DFT results

* MnIn2SnO6 (space group R3): r2SCAN+U hole effective mass in the ab plane 5.6 m_e, m_h* (∥ c) 4.9 m_e
* YPt4GaAl2 (space group R-3m): r2SCAN absorptive part of the interband relative permittivity at 0.5 eV 23, absorptive part of the interband relative permittivity at 0.75 eV 36, absorptive part of the interband relative permittivity at 1 eV 49, absorptive part of the interband relative permittivity at 1.25 eV 33, absorptive part of the interband relative permittivity at 1.5 eV 29, absorptive part of the interband relative permittivity at 2 eV 21
* Nb6VAl (space group Cmmm): r2SCAN niobium 4d density of states at the Fermi energy per eV per niobium atom 0.83, vanadium 3d density of states at the Fermi energy per eV per vanadium atom 1.17, aluminum 3p density of states at the Fermi energy per eV per aluminum atom 0.32
* LiEuPSe4 (space group Ama2): r2SCAN+U average spin moment per Eu atom including induced moments 6.98 μ_B
* Pu2C2Br (space group C2/c): r2SCAN calculated E_g^SOC 0.00 eV
* SrMgSn(PO4)2 (space group P-1): r2SCAN 11 component of the elastic stiffness tensor in Voigt notation 79.0 GPa, 12 component of the elastic stiffness tensor in Voigt notation 31.0 GPa, 13 component of the elastic stiffness tensor in Voigt notation 20.2 GPa, 22 component of the elastic stiffness tensor in Voigt notation 74.7 GPa, 23 component of the elastic stiffness tensor in Voigt notation 24.8 GPa, 33 component of the elastic stiffness tensor in Voigt notation 71.8 GPa
* C11H23N3OS2 (space group P-1): r2SCAN with spin–orbit coupling magnitude of the valence-band spin splitting 0.00 meV, valence-band linear Rashba/Dresselhaus spin-splitting coefficient 0.00 eV Å, conduction-band spin splitting Δ_c 0.00 meV, spin-splitting coefficient α_CB 0.00 eV Å
* Y3Al3Sn2 (space group Cmcm): r2SCAN reflectivity for light of wavelength 450 nm 51 %, reflectivity for light of wavelength 550 nm 50 %, reflectivity for light of wavelength 633 nm 52 %, reflectivity for light of wavelength 650 nm 52 %
* Tb2O3 (space group C2/m): HSE06 (remark: 4f levels left out) calculated E_g^dir 5.67 eV; vs experimental value: Tb2O3 (Ia-3): band gap = 3.8 eV (optical edge)
* LaCuH4 (space group P2_1/m): r2SCAN per-atom electron population of the occupied La(5d) states 2.0, mean energy of the filled lanthanum 5d states measured from the Fermi level -4.72 eV, per-atom electron population of the occupied La(4f) states 0.2, mean energy of the filled lanthanum 4f states measured from the Fermi level -3.12 eV, per-atom electron population of the occupied Cu(3d) states 9.7, mean energy of the filled copper 3d states measured from the Fermi level -4.22 eV
* K4RuH6 (space group R-3c): r2SCAN hole effective mass in the ab plane 40 m_e, m_h* (∥ c) 2.1 m_e
* BiCdVO5 (space group Pna21): r2SCAN density-of-states mass of conduction electrons 2.7 m_e, effective conduction band density of states (300 K) 1.1e+20 cm⁻³, E_CB2 − E_CB1 0.00 eV, effective mass of holes 2.5 m_e, hole density-of-states effective mass 2.7 m_e, valence band effective density of states N_v at 300 K 1.1e+20 cm⁻³
* PdAuSe2 (space group R-3m): r2SCAN mean atoms-in-molecules (AIM) charge on Pd 0.31 e, mean atoms-in-molecules (AIM) charge on Au 0.01 e, mean atoms-in-molecules (AIM) charge on Se -0.16 e
* Y2PdSn (space group P2_1/m): r2SCAN modulus of rigidity 36.0 GPa, elastic modulus 93.5 GPa, Poisson's ratio (μ) 0.30, mass density 6.61 g/cm3, modulus of hydrostatic compression 75.5 GPa, elastic anisotropy index Aᵁ 1.3
* rubidium hexabromoantimonate(IV) (space group Fm-3m): r2SCAN+rVV10 reflectivity for light of wavelength 450 nm 14 %, reflectivity for light of wavelength 550 nm 10 %, reflectivity for light of wavelength 633 nm 12 %, reflectivity for light of wavelength 650 nm 12 %
* Zr8VSn2 (space group Immm): r2SCAN V-site μ_spin magnitude (incl. SOC) 1.51 μ_B, net spin magnetisation including spin-orbit coupling 0.74 μB per formula unit
* VMoTe4 (space group P-6m2): r2SCAN+rVV10 ⟨V_Bader⟩(V) 11.5 Å^3, ⟨V_Bader⟩(Mo) 16.3 Å^3, ⟨V_Bader⟩(Te) 31.9 Å^3
* CaIr2Zn2B (space group P4/mmm): r2SCAN lightness (L*) 68, CIELAB red-green coordinate a* 5, CIELAB b* -2, C* 5
* PbYbCuSe3 (space group Cmcm): r2SCAN lead 6s density of states at the Fermi energy per eV per lead atom 0.037, lead 6p density of states at the Fermi energy per eV per lead atom 0.039, ytterbium 5d density of states at the Fermi energy per eV per ytterbium atom 0.052, ytterbium 4f density of states at the Fermi energy per eV per ytterbium atom 1.87, copper 3d density of states at the Fermi energy per eV per copper atom 0.38, selenium 4p density of states at the Fermi energy per eV per selenium atom 0.33
* Rh5AuGa4 (space group P4/mmm): r2SCAN ħω_p 4.13 eV, root-mean-square Fermi velocity 5.49 ×10⁵ m/s, ρλ 18.0 ×10⁻¹⁶ Ω m², minimum plasma frequency 3.19 eV, maximum plasma frequency 4.52 eV, ρλ product along the best axis 15.2 ×10⁻¹⁶ Ω m²
* K2Er2HfSe6 (space group C2/m): r2SCAN+rVV10 formation enthalpy -1.91 eV per atom
* Co3NbO8 (space group Cc): r2SCAN+U Nb-site V_zz -6.20 ×10²¹ V/m², asymmetry parameter η of the Nb EFG tensor 0.36, absolute value of eQV_zz/h at the niobium nucleus 48.0 MHz, frequency of the uppermost Nb NQR line 7.91 MHz
* BaInVF6 (space group P3m1): r2SCAN+U valence band effective density of states N_v at 300 K 6e+20 cm⁻³, energy offset ΔE to the next same-spin valence band 0.02 eV, E_VBM − E_VBM(opposite spin) 0.35 eV
* TiVSn4 (space group I4/mcm): r2SCAN avg. spin mag. moment per V integration sphere 1.84 μ_B
* CaAu2Zn4 (space group P4_2/mnm): r2SCAN ħω_p 5.89 eV, root-mean-square Fermi velocity 9.23 ×10⁵ m/s, ρλ 13.8 ×10⁻¹⁶ Ω m², minimum plasma frequency 5.73 eV, maximum plasma frequency 6.18 eV, ρλ product along the best axis 13.3 ×10⁻¹⁶ Ω m²
* Sr2La3NpN6 (space group C2/m): r2SCAN energy above the hull (EAH) 19 meV per atom, cohesive energy 5.43 eV per atom, mass density 7.06 g/cm3, ΔE_f with SOC -1.397 eV per atom
* LaNi2Sb2 (space group P4/nmm): r2SCAN volume 20.2 Å³/atom
* EuHgPb (space group P6_3mc): r2SCAN d ln M/d ln V 0.00, modulus of hydrostatic compression 40.9 GPa
* NdYBr3 (space group C2/m): r2SCAN+rVV10 nearest-neighbour Y–Br distance 2.90 Å, nearest-neighbour Nd–Br distance 2.92 Å
* LaYCo4P4 (space group P4/mmm): r2SCAN lanthanum 5d density of states at the Fermi energy per eV per lanthanum atom 0.52, lanthanum 4f density of states at the Fermi energy per eV per lanthanum atom 0.12, yttrium 4d density of states at the Fermi energy per eV per yttrium atom 0.38, cobalt 3d density of states at the Fermi energy per eV per cobalt atom 0.53, phosphorus 3p density of states at the Fermi energy per eV per phosphorus atom 0.21
* Zn2MnNpO6 (space group R-3): r2SCAN+U shifted to the HSE06 gap calculated blueshift of the absorption onset from the bandgap 0.28 eV, E_onset (direct absorption, α = 10/μm) 1.87 eV, direct optical absorption coefficient α at λ = 589 nm 22 per μm, maximum theoretical PV efficiency for a 0.5-micrometer-thick absorber (direct absorption only) 22.0 %
* Tl3Cu3Ta2S8 (space group C2): r2SCAN+rVV10 modulus of rigidity 12.5 GPa, elastic modulus 32.2 GPa, Poisson's ratio (μ) 0.29, mass density 6.19 g/cm3, modulus of hydrostatic compression 23.6 GPa, elastic anisotropy index Aᵁ 1.9